crystal; symmetry; system; measured; theory; remark; result
rhombohedral Cd6HgSe3Te4; R3m; -; -; PBEsol; -; formation energy -0.41 eV per atom
HfZrV10; C2/m; -1.6% biaxial strain in the (001) plane; -; HSE06; -; "density of states within about 0.4 eV of the Fermi level 1.103 states/eV per atom; energy relative to the unstrained cell 4.692 meV/atom; mean in-plane stress, positive in tension -2.680 GPa"
triclinic HgGaBr4; P-1; at a pressure of 6 GPa; -; HSE06+D3(BJ); -; computed smallest direct gap 3.326 eV
MoTaNb2C2; P3m1; -; -; r2SCAN; -; volume 13.6 Å³ per atom
orthorhombic Ta2ZrN3; Ima2; -; -; r2SCAN; -; density of states within about 0.4 eV of the Fermi level 0.236 states/eV per atom
triclinic BaCaGe4S10; P1; -; -; r2SCAN; doubtful; static dielectric constant 14.8
ScPdCuGe2; I-4m2; -3.6% biaxial strain in the (001) plane, other dimensions held; -; optB86b-vdW; -; "density of states within about 0.2 eV of the Fermi level 0.367 states/eV per atom; energy relative to the unstrained cell 35.48 meV/atom; mean in-plane stress, positive in tension -10.29 GPa"
AgNaSn2Br6; R3; -; -; HSE06; -; computed band gap 3.43 eV
hexagonal TaRhCo; P63/mmc; -; -; HSE06; -; "elastic constant C33 467.0 GPa; elastic constant C44 72.63 GPa; Poisson's ratio (Hill average) 0.334; longitudinal speed of sound in a polycrystal 5.450 km/s; transverse speed of sound in a polycrystal 2.719 km/s; elastic Debye temperature 381.6 K"
orthorhombic SrNi2SiGe; Fmm2; -; -; HSE03; -; computed band gap 0.00 eV
HfIrAg2; P4/mmm; -; -; vdW-DF3-opt2; -; volume 17.1 Å³ per atom
tetragonal Ba3InO4F; I4/mcm; -; -; optB88-vdW; doubtful: it includes the strain energy of another functional's geometry; formation energy -2.84 eV per atom
tetragonal Sr2AlNbO6; I4/m; uniaxially strained by +1.2% along [110]; -; PBEsol; -; volume 11.8 Å³ per atom
tetragonal Nb3MoRu2; P4/mmm; -; -; SCAN; -; volume 16.1 Å³ per atom
tetragonal Mg4CuSi; I422; -; -; HSE12; -; density of states within about 0.2 eV of the Fermi level 0.289 states/eV per atom
trigonal In2GaTe3; P-3m1; (0001)-plane biaxial strain: -1%; -; r2SCAN; doubtful; "Drude plasma energy (along c) 5.445 eV; energy relative to the unstrained cell 1.055 meV/atom"
rhombohedral Hg4Be3Se2Te5; R3m; -; -; HSE06; -; mean electron effective mass 0.07 electron masses
orthorhombic SrCa2Ga4; Immm; +3.6% biaxial strain in (001), no Poisson relaxation; -; r2SCAN; -; "density of states within about 0.2 eV of the Fermi level 0.547 states/eV per atom; energy relative to the unstrained cell 19.60 meV/atom; mean in-plane stress, positive in tension 3.001 GPa"
NiAu2Zn; Fm-3m; -; -; PET-OMat-S (machine-learned potential); -; volume 15.1 Å³ per atom
Ga3AlP2Sb2; Cmm2; -; -; HSE06; -; "lattice constant a 8.195 Å; lattice constant b 8.198 Å; lattice constant c 5.825 Å; density 4.596 g/cm³; mean distance to the nearest neighbour 2.470 Å; shortest distance from P to its first shell of neighbours 2.419 Å"
rhombohedral Ta2VMo2; R-3m; -; -; HISS; -; bulk modulus 238 GPa
anatase-type SnO2; -; -; -; B1WC; doubtful: it includes the strain energy of another functional's geometry; energy relative to the Cc structure -372.6 meV/atom
rhombohedral InGa3Al4As8; R3m; -; -; r2SCAN; -; volume 23.5 Å³ per atom
trigonal LaCoPoO6; P312; +4.5% biaxial strain in (0001), no Poisson relaxation; -; PBEsol; doubtful; static dielectric constant 27.2
bixbyite Al2O3; -; -; Al2O3 (R-3c): band gap = 9.0 eV; MGGAC; -; computed band gap 6.80 eV
B27 TiSi; -; -; formation enthalpy = -164.6 kJ/mol (298 K); rev-vdW-DF2; doubtful: it includes the strain energy of another functional's geometry; formation energy -0.74 eV per atom
cubic MgYPdAu; F-43m; -; -; r2SCAN; -; volume 19.7 Å³ per atom
tetragonal LaY4Au; P4/mmm; -; -; SG4; -; density of states within about 0.2 eV of the Fermi level 1.488 states/eV per atom
monoclinic Sr2YInAg2Se6; Cm; -; -; AM05; -; computed smallest direct gap 0.477 eV
tetragonal ZnInGaTe4; I-4; -; -; PBEsol; doubtful; mean electron effective mass 0.09 electron masses
cubic AuPbBi; F-43m; -; -; PET-OMAD-S (machine-learned potential); -; highest zone-centre vibration of the computed cell 100.8 cm⁻¹
tetragonal Si5C4Ge; I-4; -; -; PBEsol; -; elastic Debye temperature 894.4 K